| Formula | Space group | Case | Theory | Result | observed |
|---|---|---|---|---|---|
| AuIn2 | #225 | - | PET-OMAD-S (machine-learned potential) | formation energy -0.24 eV per atom | formation enthalpy -18 kcal/mol (298.15 K) |
| Ba2Mg4Sb3As | #8 | - | DFT-PBEsol | formation energy -0.81 eV per atom | - |
| ZrScNi4Si4 | #65 | - | DFT-PBEsol | density 5.956 g/cm³; mean distance to the nearest neighbour 2.377 Å; lattice constant a 5.293 Å; lattice constant b 9.607 Å; lattice constant c 5.299 Å; mean distance from Sc to its 16 nearest neighbours 2.968 Å | - |
| PdRuGe | F-43m | - | DFT-PBEsol | Poisson's ratio (Hill average) 0.372; longitudinal speed of sound in a polycrystal 5.175 km/s; transverse speed of sound in a polycrystal 2.336 km/s; elastic Debye temperature 313.8 K | - |
| Mg2Si | Fm-3m | -1.5% biaxial strain in the (001) plane | B3LYP | calculated smallest direct gap 3.112 eV | unstrained Mg2Si (fluorite, Fm-3m): smallest direct gap 2.1 eV (Γ15 to Γ1 transition, from optical spectra) |
| NiCu | #123 | fixed IrCu cell | DFT-PBE | net magnetic moment 0.22 μB per atom | - |
| Ti2AlN MAX phase | - | - | WC | density of states within about 0.2 eV of the Fermi level 0.464 states/eV per atom | - |
| antifluorite Li2S | Fm-3m | - | PET-MAD-S 1.6 (machine-learned potential) | volume 15.3 Å³ per atom | volume 15.62 Å³/atom (diffraction) |
| CaZn5 | P6/mmm | - | DFT-PBEsol | bulk modulus 73 GPa | - |
| Na2HF | #123 | - | DFT-PBEsol | density 2.118 g/cm³; mean distance to the nearest neighbour 2.343 Å; mean distance from F to its 6 nearest neighbours 2.347 Å; mean distance from H to its 6 nearest neighbours 2.347 Å | - |
| wurtzite GaN | - | - | DFT-PBEsol | elastic constant C33 383.8 GPa; elastic constant C44 91.12 GPa; Poisson's ratio (Hill average) 0.263; Vickers hardness (empirical estimate) 16.14 GPa; longitudinal speed of sound in a polycrystal 7.375 km/s; transverse speed of sound in a polycrystal 4.182 km/s | C33 398 GPa (single crystal, 300 K), C44 105 GPa (single crystal, 300 K), Poisson's ratio 0.255 (isotropic average of measured elastic constants), Vickers hardness 12 GPa, longitudinal speed of sound 8 km/s (wurtzite), transverse speed of sound 4.44 km/s (from the single-crystal elastic constants) |
| BaAlSiH | #156 | -2.4% strain along [0001], no Poisson relaxation | GLLB-SC | calculated smallest direct gap 1.975 eV | - |
| Zr2HfCN2 | #164 | - | SevenNet-0 (machine-learned potential) | bulk modulus 245 GPa | - |
| Na3LiTe2 | #224 | - | PET-OMAD-S (machine-learned potential) | shear modulus (Hill average) 8.38 GPa; Young's modulus (Hill average) 22.18 GPa; highest zone-centre vibration of the computed cell 238.1 cm⁻¹; energy of mixing from Li2Te and Na2Te in the Fm-3m structure 33.84 meV/atom; Poisson's ratio (Hill average) 0.323; longitudinal speed of sound in a polycrystal 3.226 km/s | - |
| BaPb3Se4 | #221 | - | DFT (LDA) | bulk modulus 54 GPa | - |
| hcp Y | #194 | - | AM05 | density of states within about 0.2 eV of the Fermi level 1.940 states/eV per atom; mean Fermi velocity 2.660 10⁵ m/s | - |